PET-OMat-S (machine-learned potential) run on L12 CrPd₃ (remark: not the ground state) finished: cell volume per atom = 14.8 Å^3/atom
r2SCAN run on O₂RbRh [R3̄m] finished: cell volume per atom = 13.6 Å^3/atom
PET-OMat-S (machine-learned potential) run on K₂Rb₂SSe [Pmn2₁] finished: cell volume per atom = 35.5 Å^3/atom
r2SCAN run on InB4N3P2 [Imm2] finished: cell volume per atom = 10.2 Å^3/atom
LDA run on Cd₂S₂Se₃Zn₃ [Imm2], +1.5% (001) biaxial strain finished: cell volume per atom = 22.9 Å^3/atom
BEEF-vdW run on GaInO₇Zn₄ [P6₃/mmc] finished: cell volume per atom = 12.5 Å^3/atom
Stillinger-Weber (force field) run on HgSe₂Zn [Cm], uniaxial strain ∥ [001]: +2% finished: cell volume per atom = 25.5 Å^3/atom
SCAN run on rock salt InTe finished: cell volume per atom = 29.9 Å^3/atom; vs experiment: volume = 29.22 Å³/atom (diffraction)
SOGGA11 run on Mo2NbSb [P42/mmc] finished: cell volume per atom = 17.2 Å^3/atom
MACE-MPA-0 (machine-learned potential) run on CaO₃SSr₃ [Pm3̄m] finished: cell volume per atom = 19.8 Å^3/atom
r2SCAN run on AlCu₆Mo [P4/mmm] finished: cell volume per atom = 12.5 Å^3/atom
PET-OMAD-S (machine-learned potential) run on Hg₆STe₅ [C222] finished: cell volume per atom = 32.9 Å^3/atom